compound & space group & theory & V/N [Å³/atom] & observed \\
\hline
CaGeF$_6$ & R$\bar{3}$ & HSE & 16.2 & - \\
molysite (ferric chloride) & R$\bar{3}$ & r²SCAN+U+rVV10 & 23.1 & volume 23.04 Å³/atom (diffraction) \\